HSE06 run on orthorhombic Li4BeO2(O2) in Cmcm, #63 finished: net moment = 0.00 μB per atom
r2SCAN run on orthorhombic Ca3YGeSi5 in Amm2, #38 finished: density = 3.29 g/cm³, energy above competing phases = 28 meV/atom, cohesive energy = 4.33 eV/atom, states at Fermi level = 0.34 per eV per atom
r2SCAN run on rhombohedral zirconium niobium carbide ZrNbC2 in R-3m, #166 finished: density = 7.16 g/cm³, energy above competing phases = -4 meV/atom, cohesive energy = 7.68 eV/atom, states at Fermi level = 0.31 per eV per atom
r2SCAN run on Cs2PdH2 in I4/mmm finished: energy of formation = -0.31 eV per atom
r2SCAN+U run on triclinic calcium lanthanum vanadium oxide CaLaV2O6 in P-1, #2 finished: largest atomic moment = 1.37 μB, magnetisation = 0.00 T, lead of parallel spins over the best other order = -5.1 meV per magnetic atom
PBE run on orthorhombic lithium strontium thallium germanide LiSr2TlGe2 in Pmc2_1, #26 finished: volume = 26.5 Å³ per atom
HSE06 run on orthorhombic copper gallium diselenide in Pmc2_1, #26 finished: net moment = 0.00 μB per atom
HSE06 run on orthorhombic cesium gadolinium zinc telluride CsGdZnTe3 in Cmcm, #63 finished: volume = 37.8 Å³ per atom [experiment: volume 35.98 Å³/atom (153 K, diffraction)]
r2SCAN run on orthorhombic Sr-Ca-Pt-Tl compound Sr4CaPtTl2 in Fmmm, #69 finished: density = 5.89 g/cm³, energy above competing phases = 32 meV/atom, cohesive energy = 2.94 eV/atom, states at Fermi level = 0.53 per eV per atom
PBEsol run on Ca2PaSi6 in P-3m1 finished: volume = 21.1 Å³ per atom
r2SCAN run on ScMnCoNi in F-43m finished: net moment = 1.26 μB per atom
PBE run on CaCu5-type LaCo5 finished: volume = 14.5 Å³ per atom [experiment: volume 14.96 Å³/atom (diffraction)]